Simulation summary

When GaIn3N2Sb2 (space group Pm) is calculated with rev-vdW-DF2, the E_form is 0.03 eV/atom.

When V6CrOsRu4 (space group Immm) is calculated with DFT-LDA, the near-Fermi-level density of states (DOS, window half-width ≈ 0.4 eV) is 1.115 states/eV per atom.

We ran GAM on tetragonal Ir2 Ti2 Y1 (space group I4/mmm, No. 139) (remark: doubtful: it includes the strain energy of another functional's geometry) and found that its E_form is -0.32 eV/atom.

When rhombohedral Ni2 O6 Sc1 Ta1 (space group R3, No. 146) is calculated with MGGAC (remark: doubtful), the harmonic average of the effective mass of holes over crystal directions is 3.477 mₑ.

We ran DFT (PBEsol) on tetragonal Bi2 O1 S1 Sr5 (space group P4/mmm, No. 123) and found that its K0 is 42 GPa.

We ran PET-OMat-S (machine-learned potential) on CrHfCN (space group R3m) (remark: not the ground state; without LO-TO splitting) and found that its highest-frequency Γ mode without LO–TO splitting is 658 cm^-1.

When orthorhombic Mg2 Pd3 Pt9 Sc2 (space group Fmm2, No. 42) is calculated with r2SCAN meta-GGA, the E_form is -0.83 eV/atom.

We ran GFN1-xTB (tight binding) on anatase TiO2 (space group I41/amd) (-2% biaxial strain in the (001) plane) and found that its cell volume per atom is 10.1 Å³ per atom. When unstrained TiO2 (I41/amd) is measured, the volume is 11.36 Å³/atom (diffraction).

When orthorhombic Ge1 O8 Sn3 (space group Immm, No. 71) (-2.4% (001) biaxial strain) is calculated with HSE06 hybrid DFT, the threshold energy for strong absorption (10 per micrometer) is 5.660 eV, the reflectance at 589 nm is 8.961 %, the index of refraction at 589 nm is 1.855, the imaginary refractive index (589 nm) is 0.000, the index of refraction at 193 nm is 2.056 and the imaginary refractive index (193 nm) is 0.209.

We ran rev-vdW-DF2 on tetragonal Ge4 Mn1 S5 (space group I4, No. 79) (spin-unpolarized) and found that its energy relative to the FM-initialized state is 1551 meV per Mn atom.

We ran PBEsol+DMFT on monoclinic manganese sulfate (MnSO₄) (space group C2/c, No. 15) (remark: not the ground state) and found that its long-time d-shell moment in the paramagnet (maximum over sites) is 4.865 Bohr magnetons and its max. d-shell μ_inst is 4.878 Bohr magnetons.

We ran TASK on orthorhombic Au1 Cl1 S2 (space group C222₁, No. 20) (under uniaxial strain of +0.5% in the [100] direction) and found that its harmonic average of the effective mass of holes over crystal directions is 1.455 mₑ.

We ran r2SCAN meta-GGA on Hf3SiO8 (space group I-42m) and found that its cell volume per atom is 10.6 Å³ per atom.

When tetragonal Fe2 Ge2 Yb1 (space group I4/mmm, No. 139) (↑↓↑↓ spin stacking of (110) planes) is calculated with r2SCAN meta-GGA, the ΔE relative to the FM-initialized calculation is 74.65 meV per Fe atom.

When orthorhombic Al1 Ni6 Ti5 (space group Immm, No. 71) (same cell size and shape as Ti₅Ru₆Al) is calculated with DFT (PBEsol), the near-Fermi-level density of states (DOS, window half-width ≈ 0.4 eV) is 1.065 states/eV per atom, the isotropic shear modulus μ (Hill approximation) is 37.46 GPa, the Young's modulus (Voigt–Reuss–Hill average) is 101.2 GPa, the polycrystalline Poisson's ratio ν (Hill average) is 0.351, the polycrystalline longitudinal elastic wave velocity vl is 5.166 km s⁻¹ and the shear sound speed (polycrystalline) is 2.473 km s⁻¹.

We ran MACE-MPA-0 (machine-learned potential) on trigonal K6 O1 Se2 (space group P-3m1, No. 164) (+4.5% shear deformation between [1-100] and [0001]) and found that its strain energy is 2.319 meV atom⁻¹ and its shear stress component is 0.547 GPa.

When orthorhombic Ag1 Al1 (space group Cmmm, No. 65) is calculated with r2SCAN meta-GGA, the cell volume per atom is 19.2 Å³ per atom. As measured, Ag1 Al1 (R-3m) has a volume of 17.18 Å³/atom (diffraction).

When orthorhombic Hf1 Pd1 (space group Pmma, No. 51) is calculated with r2SCAN meta-GGA, the near-Fermi-level density of states (DOS, window half-width ≈ 0.4 eV) is 0.769 states/eV per atom.

We ran HSE06 hybrid DFT on NaCaLuH6 (space group P-6) (+0.8% biaxial strain in the (11-20) plane) and found that its calculated smallest direct gap is 4.772 eV, its strain energy is 0.411 meV atom⁻¹ and its mean in-plane normal stress in the tension-positive convention is 0.938 GPa.

When monoclinic Hf1 Te4 V2 (space group Cm, No. 8) is calculated with r2SCAN meta-GGA, the cell volume per atom is 26.1 Å³ per atom.

When tetragonal Al1 Ga2 Ni3 (space group P4/mmm, No. 123) (at a pressure of 2.5 GPa) is calculated with r2SCAN meta-GGA, the calculated band-gap energy is 0.00 eV.

We ran DFT-LDA on tetragonal Co3 Pd5 (space group P4/mmm, No. 123) (+1.5% (001) biaxial strain) and found that its near-Fermi-level density of states (DOS, window half-width ≈ 0.2 eV) is 1.106 states/eV per atom, its spin polarization near the Fermi level is -71.41 %, its maximum local spin moment is 1.946 Bohr magnetons, its magnetocrystalline anisotropy energy E_MCA (positive favors an easy axis) is -0.085 meV atom⁻¹, its K_MCA (> 0 for an easy axis) is -1.055 MJ/m³ and its orbital part of the moment on the most strongly magnetic element is 0.095 Bohr magnetons.

We ran MS0 on hexagonal Al1 Ga1 P1 Ta6 (space group P-6, No. 174) (remark: doubtful: it includes the strain energy of another functional's geometry) and found that its E_form is -0.36 eV/atom.

We ran HSE06 hybrid DFT on orthorhombic Cu2 Fe1 S4 Si1 (space group Pmn2₁, No. 31) (90° spin spiral) and found that its magnetic moment per atom is 0.00 μB per atom.

We ran DFT-LDA on wurtzite GaP (space group P63mc) (at 6 GPa) and found that its cell volume per atom is 18.9 Å³ per atom. Experimentally, GaP (F-43m) at ambient pressure has a volume of 20.24 Å³/atom (diffraction).

We ran SOGGA on rhombohedral titanium diselenide (TiSe₂) (space group R-3m, No. 166) (+1.6% (0001) biaxial strain) (remark: doubtful: the average over energy may be far from the value at the Fermi level itself, and can even change the other way) and found that its near-Fermi-level density of states (DOS, window half-width ≈ 0.2 eV) is 0.310 states/eV per atom.

We ran DFT (PBEsol) on BiNbO4 (space group Cmc21) (remark: doubtful) and found that its effective mass of electrons is 0.77 mₑ.

We ran DFT (PBEsol) on monoclinic Cu1 Pd1 Ti2 (space group Pm, No. 6) and found that its mean bond length between the Cu site and its 12 nearest neighbours is 2.727 Å.

We ran optPBE-vdW on Sn4SiCGe4 (space group P1) (-1% biaxial strain in the (001) plane) and found that its cell volume per atom is 24.7 Å³ per atom.

When Ba3ZrTi2O9 (space group Amm2) (at 6 GPa) is calculated with DFT (PBEsol), the calculated smallest direct gap is 2.209 eV.

When C54 titanium digermanide (space group Fddd, No. 70) (+3% strain along the [100] axis, no transverse cell relaxation) is calculated with HISS+SOC, the near-Fermi-level density of states (DOS, window half-width ≈ 0.2 eV) is 0.258 states/eV per atom, the strain energy is 10.24 meV atom⁻¹ and the longitudinal stress in uniaxial tension (+) or compression (−) is 6.862 GPa.

We ran DFT (PBEsol) on tetragonal Cu1 Pt1 W6 (space group P4/mmm, No. 123) and found that its near-Fermi-level density of states (DOS, window half-width ≈ 0.2 eV) is 0.614 states/eV per atom.